Crystal	Space group	Case	Functional	Remark	Bulk modulus [GPa]	expt.
TaMoN	P3m1	-	GGA-PBEsol	-	286	-
Ga3P2Sb	P3m1	-	PET-OMAD-S+D3(BJ) (machine-learned potential)	-	71	-
Hf2ZrNbO8	C222	-	MACE-MPA-0 (machine-learned potential)	-	148	-
MgTe3	P-42_1m	-	GGA-PBE	-	15	-
WC-type molybdenum mononitride	P-6m2	-	GGA-PBE	-	348	MoN (P63mc): bulk modulus 345 GPa (powder, synchrotron X-ray diffraction in a diamond anvil cell)
LiAgH2	Pmn2_1	-	GGA-PBE	-	44	-
nickel	Fm-3m	-	GGA-PBEsol	-	226	bulk modulus 186 GPa
cubic barium stannate	Pm-3m	-	LDA	-	164	bulk modulus 145.8 GPa (polycrystal, 95% dense, ultrasonic pulse-echo)
PtAgPb	Imma	-	PET-OMAD-S (machine-learned potential)	doubtful: it relaxed to a cell whose proportions differ from the given one's by over 8%	95	-
WSbBi	Pmn21	-	PET-OMAD-S (machine-learned potential)	doubtful: it relaxed to a cell whose proportions differ from the given one's by over 8%	104	-
Hg3SeTe2	Imm2	on the lattice of Cd3SeTe2	GGA-PBEsol	-	49	-
BiTiO3	R3m	-	MACE-MPA-0 (machine-learned potential)	-	108	-